Simulation summary

Compound & Space group & Case & Method & Remark & Net magnetic moment [μB/atom] & observed \\
\hline
CrCuTe2 & P4/mmm & - & PBE & - & 0.9 & - \\
N5Nb4V & C2/m & - & r2SCAN & not the ground state & 0.2 & - \\
ZnNi2O4 & Fd-3m & spins ferromagnetic & TPSS & - & 0.3 & - \\
MnPTe3 & C2/m & -3% biaxial strain in the (001) plane & vdW-DF & - & 0.0 & - \\
CuGaSn2O6 & Pmm2 & on the lattice of CuInSn2O6 & LDA & - & 0.0 & - \\
MnFe4 & I4/mmm & +2% biaxial strain in the (001) plane & WC & doubtful & 1.4 & - \\
MoReS7SeW2 & - & 2D form & PBE & - & 0.1 & - \\
Fe4Co & Fmmm & - & PBEsol & - & 2.3 & - \\
BaCu2Mn & P4/mmm & - & PBEsol & - & 1.0 & - \\
CrSiTe3 & R-3 & - & LDA (VWN) & - & 0.6 & saturation moment per atom = 0.56 μB (single crystal, 2 K, vibrating sample magnetometry) \\
Fe3Te3Tl & P63/m & +0.8% uniaxial strain along [0001] & PBE & - & 0.9 & - \\
cubic spinel CuO4Rh2 & - & +0.75% uniaxial strain along [110] & AM05 & - & 0.1 & - \\
CoCuPt & P63/mmc & on the lattice of CoCuIn & PW91 & - & 0.7 & - \\
FeCoNi2B2 & Fmm2 & +2.4% uniaxial strain along [010] & PBE & - & 0.5 & - \\
CoFeNiPt & Pmmm & +1.6% biaxial strain in the (001) plane & SCAN & - & 1.6 & unstrained Fe0.25Co0.25Ni0.25Pt0.25 (alloy, Fm-3m): saturation moment per atom = 1.456 μB (50 K, isothermal magnetization curve) \\
CoO5ScSr2 & Ima2 & - & PBE+U & - & 0.0 & - \\
CrLiS2 & P-3m1 & - & WC & not the ground state & 0.7 & - \\
TiTaO4 & Cmmm & - & PBEsol & - & 0.1 & - \\
Cl4Cr2FeInO4 & - & 2D form & PBE & not the ground state & 0.9 & - \\
CoNiSi2Zr & I-4m2 & - & PBEsol & - & 0.1 & - \\
RuCoNiAl & F-43m & - & PBE & - & 0.5 & - \\
CoFe2O4 & Fd-3m & +1% biaxial strain in the (001) plane & PBE & - & 0.7 & unstrained CoFe2O4 (spinel, Fd-3m): saturation moment per atom = 0.529 μB \\
FeMnNi6 & P4/mmm & - & PBEsol & - & 1.2 & - \\
FeLaO3 & Pnma & +0.75% biaxial strain in the (010) plane & PBEsol & - & 0.6 & unstrained FeLaO3 (orthorhombic perovskite, Pnma): saturation moment per atom = 0.0088 μB (single crystal, in a saturating field, weak ferromagnetic moment of canted antiferromagnet, bulk) \\